ordered In₀.₈₇₅Ga₀.₁₂₅P₀.₆₂₅Sb₀.₃₇₅ (R3m, rhombohedral) ((0001) in-plane biaxial strain of +0.75%) was studied in MACE-MPA-0+D3(BJ) (machine-learned potential), where its strain energy equals 1.042 meV per atom and its direction-averaged in-plane stress σip (positive for tension) equals 0.784 GPa.
Within AM05, ScCu2Zn (P4/mmm) (P4/mmm order with 33% unlike pairs) (remark: doubtful: it includes the strain energy of another functional's geometry) is found to have an energy relative to the ordered Fm3̄m structure of 107.9 meV per atom.
Within vdW-DF2, AgAu₉In₂ (P4/mmm, tetragonal) is found to have a N(E) within ~0.4 eV of EF of 0.327 states/eV per atom.
Within r2SCAN meta-GGA, HgZr2Mo (P4/mmm) is found to have a formation energy from the elements of -0.19 eV/atom.
Al₂As₇B₃Ga₂ (R3m, rhombohedral) was studied in SCAN+rVV10, where its calculated Eg (direct) equals 0.310 eV.
Within r2SCAN meta-GGA, Br₆CeCs₂ (P3̄m1, trigonal) is found to have a formation energy from the elements of -2.12 eV/atom.
Measurements on unstrained CoGeMn2 (F-43m) find a saturation moment per atom of 0.7475 μB (polycrystal, 5 K, SQUID). CoGeMn₂ (P4/mmm, tetragonal) ((001) in-plane biaxial strain of +3%) was studied in GGA-PBEsol, where its net magnetization equals 1.35 μ_B/atom.
ordered Cd₀.₂₅Hg₀.₇₅S (P4̄3m, cubic) ((110) in-plane biaxial strain of +3%) was studied in TM, where its mean atomic volume equals 26.3 Å3/atom.
BiBrPo (P3m1, trigonal) was studied in r2SCAN+rVV10, where its photon energy at which the absorption coefficient reaches 10 μm⁻¹ equals 1.859 eV, its power reflection coefficient at 589 nm equals 42.53 %, its real refractive index (589 nm) equals 4.590, its Im(ñ) at 589 nm equals 0.835, its real refractive index (193 nm) equals 0.677 and its Im(ñ) at 193 nm equals 1.321.
Al₂C₂NTi₅ (R3̄m, rhombohedral) was studied in GGA-PBEsol, where its formation energy from the elements equals -1.02 eV/atom.
Experiment gives unstrained SSn (orthorhombic, Pnma) a hole mass of 0.95 m_e (density-of-states). SSn (P2₁/m, monoclinic) ((001) in-plane biaxial strain of +1%) was studied in r2SCAN+rVV10, where its orientationally averaged effective hole mass (harmonic average) equals 0.179 mₑ, its strain energy equals 1.125 meV per atom and its direction-averaged in-plane stress σip (positive for tension) equals 0.767 GPa.
Within PET-MAD-S 1.6 (machine-learned potential), Bi₃Cu₂PPb₂ (C2, monoclinic) (remark: without LO-TO splitting) is found to have an ω_max(Γ) of 373 cm⁻¹.
Within GGA-PBEsol, FeIrNiV (Pmmm, orthorhombic) ((001) in-plane biaxial strain of +0.5%) (remark: doubtful) is found to have a calculated VBM–CBM gap of 0.00 eV.
CHf₂ (P3̄m1, trigonal) (in the Ta₂C lattice) was studied in GGA-PBEsol, where its bulk modulus B0 equals 254 GPa.
WRu2Ni3Al4 (P4mm) was studied in WC, where its N(E) within ~0.2 eV of EF equals 0.615 states/eV per atom.
Within GGA-PBEsol, Ag2MnSiSe4 (I-4) (on the lattice of Na2MnSiSe4) (remark: doubtful: it relaxed to a cell whose proportions differ from the given one's by over 8%) is found to have a net magnetization of 0.00 μ_B/atom.
BrIn (Pm3̄m, cubic) was studied in HSE06 hybrid DFT, where its electron effective mass m* equals 0.18 mₑ.
Within r2SCAN meta-GGA, AgF₄Ni (Cmmm, orthorhombic) (remark: doubtful: the cells may be in different spin or electronic states, so their differences needn't come from the stated change) is found to have a N(E) within ~0.2 eV of EF of 0.338 states/eV per atom.
N₂Ti₃V (Imma, orthorhombic) was studied in GGA-PBEsol, where its N(E) within ~0.4 eV of EF equals 0.583 states/eV per atom.
Within r2SCAN meta-GGA, AsGaInN (Cm, monoclinic) is found to have a calculated VBM–CBM gap of 0.00 eV.
AsCaPd (P6̄m2, hexagonal) was studied in GGA-PBEsol, where its bulk modulus B0 equals 72 GPa.
Within SevenNet-0 (machine-learned potential), IrRu₇ (P4/mmm, tetragonal) (remark: doubtful: it relaxed to a cell whose proportions differ from the given one's by over 8%; without LO-TO splitting) is found to have an ω_max(Γ) of 172 cm⁻¹.
Co₅IrNi (Cmmm, orthorhombic) (+3% (100) biaxial strain, out-of-plane dimension fixed) was studied in GGA-PBEsol, where its average nearest-neighbor distance equals 2.501 Å, its minimum first-shell coordination distance d_min of Co equals 2.475 Å and its largest Co–ligand distance in the first coordination shell equals 2.602 Å.
Within HSE06 hybrid DFT, Y5O7 (C2/m) (+4.5% uniaxial strain along [010]) is found to have a calculated VBM–CBM gap of 0.00 eV.
Within r2SCAN meta-GGA, Cd₂S₃Zn (P3m1, trigonal) is found to have an elastic constant C33 of 118.2 GPa, an elastic constant C44 of 16.82 GPa, a VRH Poisson's ratio of 0.358, a longitudinal wave speed cL in a polycrystal of 4.484 km/s, a transverse elastic wave velocity in the polycrystal of 2.111 km/s and a Debye temperature derived from elastic moduli of 247.7 K.
Al3In3Sb4As2 (P3m1) was studied in GGA-PBEsol, where its mean atomic volume equals 29.6 Å3/atom.
HLaS (P6̄m2, hexagonal) (at a pressure of 12 GPa) was studied in GW (G0W0@HSE06), where its calculated Eg (direct) equals 3.683 eV.
Ag₂BaSSe₃Sn (Cm, monoclinic) was studied in r2SCAN-L (remark: doubtful: the gap is so narrow that the bands may be crossed or inverted), where its calculated Eg (direct) equals 1.030 eV.
C12H11Cl3CoN6 (P-1) (at 2 GPa) was studied in DFT-LDA, where its largest on-site spin moment equals 2.284 μB.
Within r2SCAN+D3(BJ), C₈H₂₆Al₂N₄ (P1̄, triclinic) is found to have a mean atomic volume of 8.2 Å3/atom.
AuCaSc (P6̄2m, hexagonal) was studied in HSE06 hybrid DFT, where its mean atomic volume equals 24.9 Å3/atom.
Within N12-SX, ordered Mo₂In₀.₅Al₀.₅C (P6̄m2, hexagonal) is found to have a N(E) within ~0.2 eV of EF of 0.422 states/eV per atom.